{"formula": "WAg", "sg": "Cmme", "case": "(001) surface, 9.3 Å film", "xc": "r2SCAN", "surface energy [J/m2]": 1.12}
{"formula": "Mg2Ag4Ga2OF13", "sg": "P1", "case": "close pair", "xc": "r2SCAN", "remark": "doubtful: the reference from which the result counts may be unsound", "interaction energy of the pair (negative for attraction) [eV]": 0.310}
{"formula": "SnGe3Pb3C3", "sg": "R3m", "xc": "SG4", "remark": "doubtful: it includes the strain energy of another functional's geometry", "energy of formation [eV/atom]": 1.03}
{"formula": "ScHfZn2", "case": "slab model of the (110) surface, film thickness ~9 Å", "xc": "BEEF-vdW", "density of states within about 0.2 eV of the Fermi level [states/eV per atom]": 0.997}
{"formula": "hexagonal NbMoCo4", "sg": "P-6m2, hexagonal", "case": "neutral niobium vacancy, 36-atom host supercell", "xc": "r2SCAN", "mean outward shift of the defect site's first shell of neighbours [Å]": -0.049, "largest shift of a host atom [Å]": 0.158}
{"formula": "rhombohedral Ni3Se2", "sg": "R32", "case": "(10-10) surface, 10.3 Å film", "xc": "LDA", "density of states within about 0.2 eV of the Fermi level [states/eV per atom]": 0.668}
{"formula": "β-GaS", "sg": "P63/mmc", "case": "Rh substituting for S, 1 in 16", "xc": "r2SCAN+rVV10", "lattice constant a [Å]": 3.603, "lattice constant c [Å]": 14.62, "mean distance from the doped site to its 3 nearest neighbours [Å]": 2.380, "change in volume per atom [%]": -4.553}
{"formula": "trigonal Pt7Au2(0001) slab", "sg": "P-31m, trigonal", "case": "20.6 Å thick film", "xc": "PBEsol", "work function [eV]": 5.85}
{"formula": "rhombohedral LaIrNi2(11-20) slab", "sg": "R3m, rhombohedral", "case": "8.4 Å thick film", "xc": "rMS-RPBEl", "density of states within about 0.2 eV of the Fermi level [states/eV per atom]": 1.108}
{"formula": "tetragonal InAl5", "sg": "P4/mmm, tetragonal", "case": "zinc at the aluminum position (site 1 of 3), sublattice concentration 1/20", "xc": "PBEsol", "remark": "doubtful: the k-mesh, or the interpolation on it, may be too coarse", "density of states within about 0.4 eV of the Fermi level [states/eV per atom]": 0.385}
{"formula": "tetragonal Nb2WCrC2", "sg": "P4mm, tetragonal", "xc": "HSE06", "density of states within about 0.4 eV of the Fermi level [states/eV per atom]": 0.416}
{"formula": "VAl12", "sg": "Im-3", "xc": "LDA", "density of states within about 0.4 eV of the Fermi level [states/eV per atom]": 0.526}
{"formula": "orthorhombic ordered WS0.5Se1.5", "sg": "Imm2, orthorhombic", "case": "neutral lithium interstitial, 24-atom supercell, referenced to the pure elements", "xc": "OFR2", "remark": "doubtful: it includes the strain energy of another functional's geometry", "defect formation energy [eV]": -0.11}
{"formula": "V3PtN", "sg": "Pm-3m", "case": "C substituting for N, 1 in 7", "xc": "HSE06", "density of states within about 0.4 eV of the Fermi level [states/eV per atom]": 0.618}
{"formula": "hexagonal Y5Sn3", "sg": "P63/mcm, hexagonal", "xc": "r2SCAN", "lattice constant a [Å]": 8.957, "lattice constant c [Å]": 6.593, "experiment": "a = 8.902, c = 6.536 Å (precipitate in Ti alloy)"}
{"formula": "tetragonal InPO4", "sg": "I-4, tetragonal", "xc": "HSE06", "mean electron mass [m_e]": 0.59}
{"formula": "ScZr5N6", "sg": "C2/m", "case": "Hf substituting for Zr (site 3 of 3), 1 in 15", "xc": "TM", "density of states within about 0.4 eV of the Fermi level [states/eV per atom]": 0.306}
{"formula": "rhombohedral ordered Sn0.1Ge0.3Si0.6", "sg": "R3m, rhombohedral", "case": "arsenic at the silicon position (site 6 of 6), sublattice concentration 1/42", "xc": "optB86b-vdW", "theoretical gap between filled and empty levels [eV]": 0.000}
{"formula": "LaMn2GeSi", "sg": "I4mm", "case": "(100) surface, 8.0 Å film", "xc": "HSE06", "net moment [μB/atom]": 1.41}
{"formula": "monoclinic BaAgZn2Ga", "sg": "C2, monoclinic", "xc": "PBEsol", "volume [Å³/atom]": 21.8}
{"formula": "monoclinic RbHgF2Br(010) slab", "sg": "P21/m, monoclinic", "case": "9.7 Å thick film", "xc": "HSE12s", "electron affinity [eV]": 3.22}
{"formula": "monoclinic Ba4Au2S4BrCl", "sg": "P2/m, monoclinic", "xc": "PBEsol", "remark": "doubtful: the cells may differ in a second way, such as a distortion that only some of them made, so their differences needn't come from the stated change", "density [g/cm³]": 5.044, "mean distance from Br to its 12 nearest neighbours [Å]": 3.514, "mean distance from Cl to its 12 nearest neighbours [Å]": 3.497}
{"formula": "monoclinic La2FeAlO6", "sg": "C2/m, monoclinic", "case": "manganese at the iron position, sublattice concentration 1/4", "xc": "DD-r2SCANH", "remark": "not the ground state", "theoretical widest gap near the Fermi level [eV]": 2.860, "theoretical gap between filled and empty levels [eV]": 2.860, "net spin moment of the cell [μB]": 19, "largest spin moment on one atom [μB]": 4.167}
{"formula": "1T-HfS2", "xc": "r2SCAN", "theoretical widest gap near the Fermi level [eV]": 1.347, "theoretical gap between filled and empty levels [eV]": 1.347, "experiment": "band gap = 2.02 eV (300 K, transmittance and thermoreflectance)"}